Relaxed structures from a DFT study of interstitial Cr in BAs (F-43m)

They can include metastable forms and reference structures, such as a clean host or a free molecule. Learned potentials proposed many of the starting structures, and made any amorphous part.

A periodic cell (As64B64Cr, charge +2, atomic moments summing to 3.1 μB), relaxed in r2SCAN:
129
Lattice="-9.5689 0 9.5689 0 9.5689 9.5689 -9.5689 9.5689 0" pbc="T T T"
B -0.003 0.004 0.002
B -2.391 2.392 0.001
B -4.765 4.763 0.038
B -7.201 7.199 0.04
B -2.39 0.005 2.387
B -4.778 2.39 2.393
B -7.178 4.785 2.4
B -2.389 4.778 2.394
B -9.574 7.185 2.394
B -4.785 7.176 2.4
B -7.184 9.573 2.393
As -3.589 3.589 3.588
As -5.981 5.98 3.592
As -8.373 8.373 3.588
As -10.764 10.767 3.582
B -4.761 0.027 4.759
B -7.176 2.395 4.786
B -2.391 2.393 4.776
B -9.565 4.786 4.785
B -4.783 4.785 4.783
B -0.023 4.761 4.759
B -11.937 7.201 4.756
B -7.178 7.178 4.782
B -2.395 7.176 4.787
B -9.57 9.571 4.775
B -4.786 9.565 4.786
B -7.198 11.935 4.759
As -5.98 3.592 5.978
As -8.369 5.981 5.979
As -3.591 5.98 5.98
As -10.754 8.381 5.979
As -5.981 8.367 5.979
As -13.148 10.777 5.98
As -8.381 10.753 5.979
As -10.774 13.15 5.982
B -7.199 0.024 7.198
B -9.571 2.392 7.18
B -4.785 2.396 7.172
B -11.939 4.762 7.197
B -7.177 4.784 7.174
B -2.395 4.786 7.174
B -14.319 7.224 7.236
B -9.567 7.175 7.171
B -4.783 7.178 7.176
B -0.022 7.199 7.2
B -11.954 9.575 7.168
B -7.176 9.565 7.172
B -2.391 9.571 7.181
B -4.763 11.936 7.198
B -9.574 11.954 7.169
B -7.211 14.307 7.235
As -8.373 3.589 8.367
As -10.756 5.984 8.376
As -5.981 5.98 8.366
As -13.131 8.399 8.399
As -8.374 8.373 8.368
As -3.588 8.373 8.368
As -15.546 10.775 8.377
As -10.764 10.763 8.373
As -5.984 10.753 8.377
As -8.399 13.132 8.4
As -13.155 13.154 8.369
As -10.774 15.546 8.379
B -7.185 2.389 9.563
B -9.573 4.777 9.563
B -4.784 4.785 9.558
B -11.956 7.167 9.577
B -7.177 7.176 9.558
B -2.389 7.186 9.564
B -14.364 9.575 9.577
B -9.568 9.566 9.566
B -4.777 9.572 9.564
B -11.961 11.96 9.565
B -7.168 11.954 9.577
B -9.576 14.362 9.578
As -8.382 5.981 10.743
As -5.981 8.381 10.743
As -15.547 13.147 10.743
As -13.146 15.547 10.743
As -10.765 3.586 10.763
As -13.149 5.982 10.782
As -15.548 8.382 10.783
As -10.764 8.373 10.764
As -17.945 10.766 10.764
As -13.155 10.764 10.762
As -8.374 10.762 10.764
As -3.585 10.766 10.762
As -5.984 13.147 10.783
As -10.766 13.151 10.764
As -8.385 15.547 10.784
As -10.766 17.945 10.764
B -7.197 4.762 11.919
B -4.76 7.199 11.918
B -14.362 11.954 11.949
B -11.955 14.362 11.949
B -9.571 2.392 11.956
B -9.573 7.166 11.951
B -11.962 9.566 11.96
B -7.166 9.573 11.95
B -9.567 11.96 11.96
As -15.548 15.552 13.027
As -10.775 5.985 13.15
As -8.398 8.399 13.13
As -15.546 10.755 13.149
As -5.983 10.776 13.149
As -13.132 13.132 13.129
As -17.943 13.155 13.145
As -10.755 15.545 13.149
As -13.154 17.946 13.143
As -13.155 8.373 13.158
As -10.765 10.763 13.151
As -8.374 13.154 13.157
B -7.207 7.22 14.29
B -14.321 14.311 14.289
B -9.575 9.576 14.359
B -11.955 11.954 14.358
As -10.774 8.38 15.547
As -13.15 10.755 15.547
As -8.38 10.775 15.547
As -15.551 13.049 15.549
As -10.755 13.15 15.545
As -18.046 15.551 15.546
As -13.051 15.553 15.548
As -15.548 18.05 15.547
Cr -15.546 15.546 15.555
As -10.766 10.766 17.944
As -13.156 13.156 17.95
As -17.944 17.945 17.952
As -15.551 15.552 18.069

A periodic cell (As64B64Cr), relaxed in r2SCAN:
129
Lattice="-9.5689 0 9.5689 0 9.5689 9.5689 -9.5689 9.5689 0" pbc="T T T"
B -4.77 4.769 0.017
B -7.191 7.192 0.017
B -2.391 0.001 2.389
B -4.782 2.393 2.389
B -7.174 4.786 2.391
B -2.392 4.784 2.39
B -9.568 7.179 2.389
B -4.786 7.174 2.39
As -3.585 3.586 3.584
As -5.981 5.98 3.589
As -8.374 8.375 3.585
As -10.764 10.765 3.583
B -4.765 0.022 4.763
B -7.174 2.394 4.783
B -2.39 2.393 4.782
B -9.567 4.787 4.784
B -4.782 4.783 4.78
B -0.02 4.767 4.765
B -11.94 7.194 4.764
B -7.178 7.178 4.782
B -2.394 7.175 4.783
B -9.569 9.57 4.781
B -4.786 9.567 4.784
B -7.192 11.943 4.765
As -5.979 3.591 5.979
As -8.37 5.981 5.979
As -3.59 5.979 5.979
As -10.758 8.381 5.975
As -5.981 8.37 5.98
As -13.149 10.771 5.975
As -8.379 10.76 5.975
As -10.77 13.15 5.977
B -7.193 0.022 7.19
B -9.569 2.393 7.178
B -4.784 2.393 7.173
B -11.941 4.769 7.191
B -7.177 4.784 7.176
B -2.393 4.785 7.173
B -14.339 7.192 7.183
B -9.568 7.177 7.173
B -4.783 7.177 7.176
B -0.02 7.192 7.19
B -11.961 9.569 7.171
B -7.176 9.569 7.173
B -2.393 9.57 7.177
B -4.769 11.944 7.191
B -9.571 11.958 7.172
B -7.195 14.335 7.189
As -8.373 3.588 8.372
As -10.758 5.979 8.377
As -5.98 5.98 8.37
As -13.156 8.373 8.375
As -8.373 8.374 8.371
As -3.588 8.374 8.372
As -15.55 10.771 8.377
As -10.766 10.764 8.369
As -5.979 10.76 8.377
As -13.156 13.156 8.372
As -8.377 13.153 8.376
As -10.77 15.549 8.377
B -7.178 2.391 9.566
B -9.569 4.783 9.566
B -4.785 4.785 9.567
B -11.958 7.173 9.569
B -7.175 7.176 9.566
B -2.39 7.178 9.565
B -14.356 9.571 9.569
B -9.569 9.57 9.568
B -4.783 9.571 9.566
B -11.961 11.96 9.569
B -7.175 11.958 9.57
B -9.571 14.355 9.57
As -10.765 3.587 10.762
As -13.151 5.978 10.768
As -8.379 5.977 10.755
As -15.55 8.379 10.769
As -10.763 8.37 10.764
As -5.976 8.38 10.755
As -17.944 10.765 10.763
As -13.159 10.765 10.765
As -8.37 10.762 10.767
As -3.585 10.766 10.761
As -5.979 13.15 10.768
As -15.553 13.151 10.756
As -10.766 13.159 10.766
As -13.149 15.553 10.755
As -8.379 15.55 10.769
As -10.763 17.945 10.761
B -7.195 4.767 11.938
B -4.766 7.195 11.937
B -9.569 2.394 11.958
B -9.569 7.171 11.958
B -16.746 9.57 11.959
B -11.96 9.568 11.959
B -7.171 9.568 11.96
B -14.358 11.961 11.958
B -9.569 11.961 11.959
B -11.962 14.358 11.959
As -10.771 5.978 13.149
As -15.55 10.759 13.149
As -5.977 10.772 13.148
As -15.546 15.549 13.053
As -10.758 15.551 13.148
As -13.157 8.373 13.153
As -8.375 8.373 13.156
As -10.765 10.765 13.157
As -17.943 13.155 13.153
As -13.155 13.153 13.155
As -8.373 13.157 13.154
As -13.153 17.944 13.151
B -7.184 7.187 14.339
B -14.34 14.343 14.332
B -9.57 9.571 14.356
B -11.959 11.959 14.357
As -10.773 8.379 15.548
As -13.152 10.76 15.549
As -8.379 10.774 15.549
As -15.554 13.065 15.549
As -10.758 13.152 15.549
Cr -15.548 15.553 15.535
As -13.06 15.553 15.546
As -15.544 18.042 15.547
As -18.038 15.542 15.551
As -10.765 10.765 17.943
As -13.158 13.159 17.939
As -17.939 17.939 17.938
As -15.552 15.547 18.03
B -9.565 9.567 19.132
B -11.963 11.965 19.133

A periodic cell (As64B64Cr, charge -1, atomic moments summing to 0.6 μB), relaxed in r2SCAN with forces of up to 0.14 eV/Å left:
129
Lattice="-9.5689 0 9.5689 0 9.5689 9.5689 -9.5689 9.5689 0" pbc="T T T"
B -4.772 4.771 0.013
B -7.188 7.189 0.014
B -2.393 0 2.392
B -4.786 2.394 2.392
B -0.001 2.393 2.392
B -7.176 4.785 2.393
B -2.394 4.786 2.392
B -9.567 7.175 2.392
B -4.784 7.176 2.392
As -3.586 3.587 3.586
As -5.98 5.98 3.589
As -8.373 8.374 3.587
As -10.765 10.765 3.588
B -4.77 0.017 4.771
B -7.175 2.393 4.786
B -2.393 2.393 4.787
B -9.567 4.786 4.785
B -4.783 4.783 4.783
B -0.018 4.771 4.771
B -11.945 7.192 4.773
B -7.177 7.178 4.784
B -2.393 7.175 4.785
B -9.568 9.569 4.786
B -4.786 9.569 4.784
B -7.191 11.948 4.772
As -5.979 3.59 5.981
As -8.372 5.982 5.982
As -3.589 5.98 5.981
As -10.76 8.381 5.98
As -5.982 8.373 5.981
As -13.15 10.768 5.979
As -8.379 10.762 5.979
As -10.768 13.15 5.979
B -7.189 0.017 7.19
B -9.568 2.393 7.176
B -4.784 2.392 7.176
B -11.942 4.772 7.191
B -7.177 4.785 7.178
B -2.393 4.783 7.177
B -14.333 7.197 7.199
B -9.569 7.178 7.178
B -4.785 7.177 7.177
B -0.017 7.189 7.19
B -11.961 9.57 7.178
B -7.178 9.57 7.178
B -2.393 9.569 7.176
B -4.773 11.947 7.19
B -9.571 11.959 7.177
B -7.204 14.334 7.201
As -8.373 3.588 8.373
As -10.76 5.98 8.381
As -5.98 5.981 8.374
As -13.158 8.371 8.375
As -8.375 8.375 8.375
As -3.589 8.373 8.373
As -15.549 10.769 8.38
As -10.764 10.763 8.371
As -5.98 10.761 8.38
As -13.156 13.155 8.375
As -8.372 13.155 8.374
As -10.769 15.549 8.379
B -11.961 2.394 9.566
B -7.175 2.393 9.568
B -9.567 4.786 9.568
B -4.785 4.784 9.571
B -11.959 7.177 9.573
B -7.177 7.178 9.57
B -2.393 7.175 9.568
B -14.352 9.573 9.573
B -9.571 9.57 9.572
B -4.785 9.569 9.568
B -11.96 11.959 9.57
B -7.178 11.958 9.574
B -9.571 14.352 9.571
As -10.765 3.589 10.763
As -13.152 5.979 10.766
As -8.378 5.979 10.76
As -15.548 8.378 10.768
As -10.762 8.369 10.767
As -5.978 8.379 10.76
As -17.942 10.765 10.765
As -13.159 10.767 10.769
As -8.37 10.761 10.768
As -3.588 10.766 10.763
As -15.554 13.152 10.763
As -10.767 13.158 10.767
As -5.98 13.152 10.766
As -8.377 15.549 10.767
As -13.152 15.552 10.762
As -10.763 17.942 10.764
B -7.192 4.771 11.946
B -4.771 7.191 11.946
B -9.568 7.174 11.961
B -16.744 9.568 11.96
B -11.959 9.569 11.96
B -7.175 9.568 11.964
B -14.355 11.963 11.962
B -9.57 11.959 11.961
B -11.961 14.356 11.962
As -15.549 15.55 13.068
As -10.769 5.979 13.15
As -13.156 8.373 13.156
As -8.371 8.368 13.163
As -15.553 10.763 13.151
As -10.764 10.763 13.158
As -5.978 10.769 13.151
As -17.944 13.156 13.157
As -13.158 13.159 13.163
As -8.373 13.155 13.156
As -10.76 15.552 13.153
As -13.154 17.942 13.157
B -7.188 7.195 14.337
B -14.336 14.335 14.336
B -9.57 9.569 14.356
B -11.958 11.959 14.356
Cr -15.549 15.557 15.543
As -10.77 8.378 15.55
As -13.154 10.761 15.551
As -8.378 10.768 15.551
As -15.553 13.073 15.552
As -10.76 13.152 15.551
As -18.032 15.541 15.555
As -13.067 15.553 15.553
As -15.545 18.032 15.551
As -10.764 10.765 17.941
As -13.156 13.157 17.939
As -17.939 17.938 17.939
As -15.549 15.549 18.023
B -19.134 19.135 19.135

A periodic cell (As64B64Cr, charge +1, atomic moments summing to 0.8 μB), relaxed in r2SCAN:
129
Lattice="-9.5689 0 9.5689 0 9.5689 9.5689 -9.5689 9.5689 0" pbc="T T T"
B -4.771 4.769 0.001
B -7.196 7.192 0.004
B -2.384 0.01 2.374
B -4.78 2.397 2.381
B -2.394 4.78 2.385
B -4.787 7.175 2.387
B -7.183 9.568 2.387
As -3.588 3.589 3.583
As -5.981 5.979 3.584
As -8.373 8.372 3.584
As -10.761 10.768 3.578
B -4.751 0.034 4.746
B -11.928 7.208 4.747
B -7.174 2.394 4.778
B -2.388 2.394 4.774
B -9.566 4.787 4.779
B -4.784 4.784 4.777
B -0.015 4.763 4.762
B -7.177 7.176 4.779
B -2.394 7.174 4.78
B -9.567 9.573 4.774
B -4.787 9.567 4.781
B -7.198 11.946 4.76
As -5.979 3.591 5.973
As -8.37 5.981 5.976
As -3.591 5.979 5.973
As -10.753 8.384 5.972
As -5.982 8.37 5.976
As -13.146 10.777 5.973
As -8.381 10.758 5.974
As -10.772 13.15 5.976
B -14.313 7.218 7.146
B -7.196 0.027 7.189
B -9.567 2.395 7.173
B -4.785 2.394 7.168
B -11.937 4.767 7.188
B -7.175 4.785 7.17
B -2.394 4.785 7.169
B -9.567 7.177 7.168
B -4.784 7.176 7.17
B -0.014 7.191 7.188
B -11.966 9.564 7.167
B -7.177 9.568 7.169
B -2.394 9.568 7.175
B -9.585 11.945 7.169
B -4.771 11.951 7.185
B -7.242 14.288 7.229
As -8.371 3.59 8.365
As -10.757 5.981 8.372
As -5.98 5.98 8.364
As -13.154 8.375 8.389
As -8.372 8.372 8.367
As -3.59 8.372 8.366
As -15.549 10.774 8.374
As -10.775 10.754 8.374
As -5.983 10.76 8.37
As -8.41 13.117 8.406
As -13.157 13.156 8.367
As -10.772 15.547 8.373
B -7.178 2.394 9.56
B -9.568 4.783 9.559
B -4.785 4.786 9.56
B -11.956 7.168 9.571
B -7.174 7.176 9.56
B -2.389 7.18 9.559
B -14.362 9.573 9.57
B -9.569 9.563 9.566
B -4.781 9.574 9.557
B -7.176 11.944 9.579
B -11.966 11.959 9.566
B -9.583 14.354 9.576
As -8.38 5.979 10.747
As -5.978 8.385 10.745
As -15.549 13.148 10.749
As -13.146 15.551 10.748
As -10.765 3.591 10.755
As -13.156 5.979 10.764
As -15.552 8.375 10.766
As -10.765 8.37 10.765
As -17.939 10.766 10.757
As -13.158 10.763 10.764
As -8.377 10.754 10.772
As -3.588 10.77 10.753
As -10.773 13.151 10.768
As -5.982 13.152 10.763
As -8.381 15.548 10.764
As -10.762 17.941 10.755
B -9.571 2.391 11.947
B -7.199 4.762 11.923
B -4.754 7.208 11.918
B -9.571 7.166 11.955
B -11.963 9.566 11.96
B -7.171 9.562 11.963
B -14.361 11.957 11.956
B -9.57 11.959 11.962
B -11.964 14.358 11.959
B -7.176 14.355 11.955
B -9.566 16.75 11.952
As -15.538 15.551 13.014
As -10.772 5.977 13.148
As -15.551 10.757 13.148
As -5.978 10.776 13.139
As -17.946 13.153 13.141
As -10.754 15.55 13.142
As -13.142 17.955 13.135
As -13.159 8.37 13.153
As -8.382 8.368 13.157
As -10.767 10.762 13.155
As -13.157 13.146 13.154
As -8.372 13.157 13.152
B -7.144 7.202 14.318
B -14.326 14.382 14.307
B -9.572 9.57 14.357
B -11.959 11.958 14.356
As -10.772 8.375 15.544
As -13.154 10.759 15.544
As -8.379 10.775 15.543
As -10.757 13.151 15.543
Cr -15.549 15.56 15.519
As -13.036 15.567 15.539
As -15.527 18.069 15.544
As -15.589 13.079 15.572
As -18.024 15.506 15.582
As -10.764 10.767 17.932
As -13.151 13.155 17.936
As -17.946 17.949 17.937
As -15.582 15.521 18.002
B -9.571 9.575 19.132
B -11.957 11.961 19.13

A periodic cell (As27B27Cr, charge +1, net moment 1 μB), relaxed in HSE06:
55
Lattice="-7.1767 0 7.1767 0 7.1767 7.1767 -7.1767 7.1767 0" pbc="T T T"
B -2.38 2.38 0.007
B -4.796 4.793 0.007
B -4.78 2.394 2.399
B -0.014 2.365 2.381
B -7.162 4.808 2.381
B -2.396 4.779 2.399
B -9.543 7.189 2.381
B -4.81 7.161 2.381
As -3.588 3.587 3.59
As -5.986 5.984 3.59
As -8.367 8.366 3.59
B -4.796 0.01 4.798
B -7.165 2.379 4.799
B -9.506 4.844 4.812
B -4.785 4.783 4.788
B -0.011 4.794 4.799
B -7.176 7.175 4.799
B -2.38 7.163 4.798
B -4.847 9.506 4.812
B -9.569 9.567 4.787
As -5.985 3.588 5.977
As -8.35 6 6.028
As -3.589 5.982 5.976
As -6.003 8.35 6.028
As -10.764 8.368 5.976
As -8.369 10.761 5.976
B -4.808 2.368 7.152
B -7.165 4.771 7.2
B -2.369 4.805 7.152
B -9.581 7.185 7.199
B -4.772 7.164 7.199
B -7.188 9.578 7.2
As -10.765 10.763 8.233
As -8.374 3.583 8.374
As -10.769 5.977 8.374
As -5.976 5.977 8.387
As -13.162 8.366 8.362
As -8.377 8.373 8.387
As -3.585 8.373 8.374
As -5.979 10.767 8.374
As -8.368 13.16 8.362
B -9.582 9.586 9.544
B -11.948 11.94 9.544
B -7.177 7.175 9.588
Cr -10.765 10.763 10.713
As -8.375 5.976 10.762
As -10.807 8.28 10.787
As -5.978 8.374 10.762
As -13.248 10.724 10.784
As -8.283 10.802 10.784
As -10.723 13.246 10.787
As -8.374 8.373 13.148
As -13.156 13.154 13.147
As -10.765 10.763 13.208
B -7.177 7.175 14.348

A periodic cell (As27B27Cr, charge -1, net moment 1 μB), relaxed in HSE06:
55
Lattice="-7.1767 0 7.1767 0 7.1767 7.1767 -7.1767 7.1767 0" pbc="T T T"
B -2.387 2.385 0.015
B -4.789 4.788 0.015
B -2.378 0.009 2.387
B -4.785 2.39 2.398
B -7.17 4.796 2.387
B -2.391 4.783 2.398
B -4.799 7.164 2.387
B -7.182 9.554 2.387
As -3.588 3.587 3.589
As -5.986 5.982 3.58
As -8.367 8.367 3.58
B -7.173 2.39 4.796
B -9.548 4.804 4.834
B -4.787 4.784 4.789
B -11.961 7.182 4.796
B -7.177 7.175 4.791
B -2.392 7.168 4.796
B -4.805 9.544 4.835
B -9.566 9.565 4.789
B -7.18 11.96 4.796
As -5.984 3.582 5.981
As -8.371 5.981 5.987
As -3.585 5.98 5.98
As -10.768 8.37 5.981
As -5.983 8.368 5.987
As -8.37 10.767 5.981
B -4.791 2.384 7.163
B -7.173 4.781 7.188
B -2.386 4.789 7.163
B -9.571 7.18 7.19
B -4.782 7.17 7.19
B -7.18 9.569 7.189
B -7.176 14.351 7.176
As -10.765 10.763 8.284
As -8.37 3.58 8.37
As -10.771 5.981 8.371
As -5.97 5.966 8.387
As -13.155 8.372 8.363
As -8.384 8.384 8.388
As -3.582 8.369 8.371
As -5.983 10.77 8.37
As -8.375 13.154 8.364
B -4.774 4.786 9.561
B -7.177 7.175 9.575
B -9.58 9.565 9.561
Cr -10.764 10.763 10.74
As -8.37 5.981 10.772
As -10.782 8.292 10.756
As -5.983 8.369 10.772
As -13.232 10.745 10.76
As -8.297 10.782 10.76
As -10.748 13.234 10.755
As -8.379 8.376 13.151
As -10.765 10.762 13.234
As -13.15 13.15 13.15

A periodic cell (As27B27Cr, charge +4, net moment 2 μB), relaxed in HSE06:
55
Lattice="-7.1767 0 7.1767 0 7.1767 7.1767 -7.1767 7.1767 0" pbc="T T T"
B -2.364 2.362 0.017
B -4.812 4.81 0.016
B -7.177 7.175 0.017
B -2.369 0.016 2.367
B -4.782 2.392 2.39
B -0.016 2.368 2.364
B -7.16 4.804 2.364
B -2.395 4.78 2.392
B -4.806 7.156 2.367
As -3.589 3.586 3.593
As -5.976 5.97 3.597
As -8.378 8.38 3.598
B -7.177 7.175 4.747
B -4.815 0.019 4.819
B -7.158 2.359 4.82
B -2.399 2.397 4.779
B -9.523 4.826 4.798
B -4.777 4.776 4.777
B -0.019 4.814 4.818
B -2.362 7.153 4.818
B -4.83 9.525 4.797
As -5.974 3.591 5.981
As -8.345 6.006 6.011
As -3.593 5.97 5.984
As -6.008 8.344 6.011
As -10.761 8.379 5.984
As -8.378 10.759 5.981
B -4.809 2.368 7.163
B -7.176 4.763 7.167
B -2.367 4.805 7.162
B -9.588 7.177 7.167
B -4.766 7.174 7.167
B -7.178 9.586 7.167
As -6.007 6.005 8.35
As -10.765 10.764 8.27
As -8.375 3.597 8.382
As -10.756 5.975 8.381
As -8.346 8.345 8.351
As -13.159 8.367 8.377
As -3.596 8.374 8.382
As -5.979 10.753 8.381
As -8.37 13.159 8.376
B -4.818 4.816 9.511
B -9.535 9.535 9.511
B -7.176 7.175 9.585
As -8.375 5.975 10.768
As -10.756 8.255 10.775
As -5.978 8.376 10.769
As -13.271 10.771 10.776
Cr -10.765 10.764 10.803
As -8.259 10.756 10.777
As -10.773 13.272 10.775
As -8.363 8.357 13.176
As -13.168 13.168 13.177
As -10.764 10.763 13.291

A periodic cell (As27B27Cr, charge -2, net moment 2 μB), relaxed in HSE06:
55
Lattice="-7.1767 0 7.1767 0 7.1767 7.1767 -7.1767 7.1767 0" pbc="T T T"
B -2.389 2.389 0.012
B -4.788 4.784 0.012
B -4.784 2.391 2.395
B -7.172 4.792 2.395
B -2.393 4.781 2.396
B -9.555 7.185 2.394
B -4.799 7.165 2.393
B -7.181 9.558 2.395
As -3.589 3.586 3.592
As -5.989 5.984 3.581
As -8.364 8.365 3.581
B -7.174 2.396 4.792
B -9.541 4.82 4.843
B -4.789 4.786 4.791
B -11.958 7.181 4.795
B -7.176 7.175 4.792
B -2.395 7.169 4.794
B -4.809 9.532 4.843
B -9.564 9.564 4.791
B -7.179 11.954 4.791
As -5.984 3.581 5.982
As -8.372 5.979 5.983
As -3.583 5.981 5.982
As -10.769 8.369 5.982
As -5.98 8.371 5.982
As -8.369 10.768 5.982
B -4.79 2.386 7.171
B -7.173 4.784 7.19
B -2.387 4.787 7.171
B -9.567 7.179 7.19
B -4.786 7.171 7.189
B 0 7.175 7.176
B -7.18 9.566 7.189
As -10.765 10.763 8.291
As -8.368 3.578 8.369
As -10.774 5.982 8.37
As -5.968 5.966 8.387
As -13.157 8.372 8.367
As -8.385 8.384 8.387
As -3.579 8.368 8.369
As -5.985 10.772 8.369
As -8.373 13.155 8.367
B -4.788 4.799 9.558
B -7.176 7.175 9.574
B -9.569 9.547 9.557
As -10.78 8.296 10.746
As -13.223 10.75 10.747
As -8.307 10.778 10.749
As -10.749 13.23 10.748
As -8.371 5.98 10.771
As -5.982 8.37 10.773
Cr -10.763 10.765 10.752
As -8.38 8.379 13.148
As -13.151 13.147 13.148
As -10.765 10.763 13.225

A periodic cell (As27B27Cr, charge +3, net moment 3 μB), relaxed in HSE06 with forces of up to 0.13 eV/Å left:
55
Lattice="-7.1767 0 7.1767 0 7.1767 7.1767 -7.1767 7.1767 0" pbc="T T T"
B -2.367 2.364 0.02
B -4.81 4.809 0.02
B -7.177 7.175 0.015
B -2.373 0.02 2.373
B -4.781 2.396 2.401
B -0.02 2.368 2.374
B -7.156 4.805 2.374
B -2.395 4.777 2.4
B -4.804 7.154 2.373
As -3.588 3.587 3.588
As -5.975 5.975 3.595
As -8.377 8.374 3.595
B -4.814 0.024 4.816
B -7.154 2.362 4.815
B -2.396 2.396 4.783
B -9.521 4.832 4.806
B -4.781 4.777 4.784
B -0.022 4.811 4.816
B -2.362 7.149 4.816
B -7.176 7.175 4.763
B -4.832 9.518 4.806
As -5.974 3.59 5.98
As -8.344 6.005 6.006
As -3.594 5.971 5.978
As -6.009 8.345 6.006
As -10.759 8.378 5.979
As -8.38 10.759 5.98
B -4.807 2.366 7.168
B -7.178 4.763 7.173
B -2.369 4.807 7.167
B -9.587 7.172 7.172
B -4.766 7.177 7.172
B -7.175 9.587 7.173
As -6.003 6.003 8.345
As -8.35 8.347 8.345
As -10.765 10.763 8.272
As -8.374 3.592 8.378
As -10.757 5.975 8.379
As -13.161 8.366 8.375
As -3.596 8.374 8.379
As -5.979 10.757 8.379
As -8.369 13.16 8.376
B -4.827 4.826 9.517
B -9.526 9.524 9.517
B -7.177 7.175 9.583
As -8.374 5.975 10.758
As -10.754 8.253 10.773
As -5.979 8.374 10.758
As -13.269 10.774 10.77
Cr -10.765 10.763 10.798
As -8.261 10.752 10.77
As -10.776 13.273 10.773
As -8.363 8.361 13.168
As -13.166 13.166 13.168
As -10.765 10.763 13.277

A periodic cell (As27B27Cr, charge +2, net moment 2 μB), relaxed in HSE06 with forces of up to 0.10 eV/Å left:
55
Lattice="-7.1767 0 7.1767 0 7.1767 7.1767 -7.1767 7.1767 0" pbc="T T T"
B -2.373 2.373 0.018
B -4.803 4.8 0.018
B -7.176 7.175 0.012
B -2.374 0.011 2.378
B -4.782 2.394 2.402
B -0.015 2.371 2.377
B -7.162 4.802 2.377
B -2.395 4.779 2.402
B -4.803 7.161 2.378
As -3.588 3.586 3.587
As -5.98 5.978 3.589
As -8.374 8.371 3.589
B -4.806 0.011 4.813
B -7.164 2.37 4.813
B -2.394 2.393 4.785
B -9.517 4.83 4.817
B -4.782 4.78 4.786
B -0.013 4.803 4.813
B -7.177 7.175 4.777
B -2.371 7.162 4.812
B -4.836 9.52 4.817
As -5.982 3.591 5.975
As -8.345 6.006 6.012
As -3.592 5.979 5.975
As -6.008 8.344 6.012
As -10.761 8.37 5.974
As -8.371 10.759 5.975
B -4.81 2.366 7.151
B -7.172 4.769 7.188
B -2.367 4.806 7.151
B -9.583 7.179 7.187
B -4.77 7.171 7.187
B -7.181 9.581 7.188
As -10.765 10.763 8.232
As -8.375 3.59 8.375
As -10.761 5.976 8.375
As -5.993 5.993 8.367
As -13.158 8.37 8.368
As -8.361 8.357 8.367
As -3.592 8.373 8.375
As -5.978 10.76 8.375
As -8.371 13.157 8.367
B -4.785 4.776 9.515
B -9.569 9.574 9.515
B -7.176 7.175 9.591
Cr -10.765 10.763 10.739
As -8.374 5.976 10.762
As -10.782 8.276 10.789
As -5.979 8.373 10.762
As -13.253 10.747 10.786
As -8.277 10.78 10.787
As -10.747 13.251 10.79
As -8.368 8.367 13.164
As -10.764 10.763 13.24
As -13.162 13.159 13.164

A periodic cell (As27B27Cr, charge +2, net moment 4 μB), relaxed in HSE06 with forces of up to 0.13 eV/Å left:
55
Lattice="-7.1767 0 7.1767 0 7.1767 7.1767 -7.1767 7.1767 0" pbc="T T T"
B -2.37 2.37 0.041
B -4.806 4.803 0.041
B -7.176 7.175 0.009
B -2.375 0.015 2.382
B -4.787 2.393 2.403
B -7.172 4.802 2.382
B -2.39 4.78 2.404
B -4.801 7.157 2.382
B -7.182 9.548 2.382
As -3.589 3.586 3.585
As -5.982 5.975 3.585
As -8.371 8.374 3.585
B -4.81 0.021 4.814
B -7.167 2.368 4.814
B -2.391 2.394 4.78
B -4.785 4.779 4.78
B -0.01 4.805 4.813
B -7.177 7.175 4.776
B -2.367 7.151 4.813
B -9.539 4.827 4.856
B -4.814 9.522 4.856
As -5.982 3.59 5.971
As -8.35 6 6.001
As -3.594 5.974 5.971
As -6.003 8.349 6.001
As -10.76 8.376 5.971
As -8.37 10.76 5.971
B -4.807 2.369 7.147
B -2.37 4.804 7.147
B -7.177 4.771 7.179
B -9.585 7.172 7.178
B -4.769 7.178 7.178
B -7.176 9.579 7.179
As -10.765 10.763 8.234
As -6 6 8.345
As -8.354 8.349 8.346
As -8.366 3.588 8.383
As -10.761 5.978 8.382
As -13.156 8.366 8.368
As -3.592 8.372 8.382
As -5.987 10.762 8.383
As -8.373 13.16 8.367
B -4.814 4.828 9.493
B -9.539 9.521 9.493
B -7.176 7.175 9.577
As -8.367 5.977 10.76
As -10.758 8.262 10.774
As -5.986 8.373 10.761
As -13.248 10.765 10.775
Cr -10.765 10.763 10.763
As -8.282 10.761 10.775
As -10.772 13.265 10.774
As -8.374 8.367 13.168
As -13.156 13.159 13.168
As -10.765 10.763 13.29

A periodic cell (As27B27Cr, net moment 2 μB), relaxed in HSE06 with forces of up to 0.15 eV/Å left:
55
Lattice="-7.1767 0 7.1767 0 7.1767 7.1767 -7.1767 7.1767 0" pbc="T T T"
B -2.385 2.386 0.009
B -4.792 4.787 0.009
B -4.784 2.393 2.399
B -7.166 4.804 2.385
B -2.393 4.781 2.399
B -9.543 7.192 2.385
B -4.81 7.158 2.385
B -7.186 9.545 2.385
As -3.588 3.587 3.589
As -5.989 5.984 3.588
As -8.364 8.366 3.588
B -4.79 0.008 4.792
B -7.17 2.386 4.795
B -9.506 4.848 4.824
B -4.787 4.783 4.788
B -7.177 7.175 4.805
B -2.386 7.165 4.793
B -4.848 9.501 4.825
B -9.566 9.567 4.788
B -7.183 11.964 4.796
As -5.987 3.585 5.977
As -8.358 5.997 6.021
As -3.586 5.981 5.974
As -10.767 8.368 5.974
As -5.995 8.352 6.021
As -8.366 10.764 5.977
B -4.802 2.375 7.149
B -2.374 4.799 7.149
B -7.166 4.777 7.199
B -9.579 7.187 7.2
B -4.774 7.162 7.2
B -7.187 9.572 7.199
As -10.765 10.764 8.235
As -8.371 3.582 8.374
As -10.77 5.977 8.374
As -5.97 5.969 8.392
As -13.158 8.369 8.36
As -8.384 8.38 8.392
As -3.583 8.373 8.374
As -5.981 10.768 8.373
As -8.372 13.157 8.361
B -9.591 9.585 9.544
B -11.937 11.942 9.544
B -7.176 7.175 9.58
Cr -10.765 10.763 10.73
As -8.371 5.978 10.766
As -10.805 8.282 10.775
As -5.982 8.372 10.766
As -13.242 10.722 10.785
As -8.287 10.804 10.784
As -10.725 13.245 10.774
As -8.377 8.375 13.146
As -13.152 13.152 13.146
As -10.765 10.762 13.201
B -7.177 7.175 14.349
